Calculated properties

We ran r²SCAN on a (100)-oriented film of O3Y2 (thickness ≈ 11 Å) and found that its electron affinity is 1.33 eV.

When Ga4Ni3 (C2/m) is calculated with SevenNet-0 (machine-learned potential), the volume is 14.5 Å³ per atom. In the lab, Ga4Ni3 (Ia-3d) shows a volume of 13.27 Å³/atom (diffraction).

When Ti substituting for Ta (site 2 of 2) in NaLiTa2O6 (R3) (1 in 8) is calculated with PBEsol, the largest spin moment on one atom is 0.124 μB.

When a free-standing 2D crystal of As3I3Te2W4 (Pm) (1 layer thick) is calculated with PET-OMAD-S (machine-learned potential) (remark: doubtful: it includes the strain energy of another functional's geometry), the formation energy is 0.15 eV per atom.

We ran PBEsol on neutral V(N) in CN2Ta6 (P-31m) (27-atom host supercell) and found that its density of states within about 0.4 eV of the Fermi level is 0.448 states/eV per atom.

We ran HSE06@PBE on the (110) surface of chalcopyrite ZnSnP2 (I-42d) (7.9 Å film) and found that its calculated smallest direct gap is 1.780 eV. Measurements on bulk ZnSnP2 (chalcopyrite, I-42d) find a band gap of 1.45 eV.

We ran PBE+D3(BJ) on a (100) slab of SSe2Zn3 (Cmc21) (film thickness 5.9 Å) and found that its electron affinity is 3.49 eV.

We ran SevenNet-0 (machine-learned potential) on neutral Li(i) in wurtzite CSi (C-rich chemical potentials, 36 atoms per supercell, biaxial ε∥ = +1.5% in (0001)) and found that its formation energy is 0.97 eV.

We ran PBEsol on Sn(Ti) in CrN3Ti2 (P-3m1) (1 in every 8 substituted) and found that its substitution energy is 6.71 eV.

When the (001) surface of FeTeS (P21/c) (8.9 Å film) is calculated with LDA (remark: doubtful: it includes the strain energy of another functional's geometry), the surface energy is 0.74 J/m².

We ran PBE+D3(BJ) on a (001) slab of β-ClCs (film thickness 6.9 Å) (remark: doubtful: it includes the strain energy of another functional's geometry) and found that its surface energy is 0.18 J/m².

When FeMnNi2 (I-4m2) is calculated with LDA (remark: not the ground state; doubtful: it includes the strain energy of another functional's geometry), the formation energy is 0.02 eV per atom.

When Zn(Al) (10-fold site) in Al4CuRu (R-3m) (x_Zn = 6.25%) is calculated with LDA, the lattice constant a is 4.034 Å, the lattice constant c is 20.20 Å, the mean distance from the doped site to its 10 nearest neighbours is 2.728 Å and the change in volume per atom is -0.239 %.

When Al3As8Ga5 (P3m1) is calculated with HSE06@PBE, the calculated widest gap near the Fermi level is 1.180 eV and the calculated gap between filled and empty levels is 1.180 eV.

We ran r²SCAN on neutral W(Ta) (next to 4 Mo, 6 Ta and 4 W) in Mo2Ta3W (Amm2) (24-atom host supercell) and found that its density of states within about 0.4 eV of the Fermi level is 0.620 states/eV per atom.

We ran PBE on AsIn2P (I-42d) (remark: doubtful: it includes the strain energy of another functional's geometry) and found that its formation energy is -0.22 eV per atom.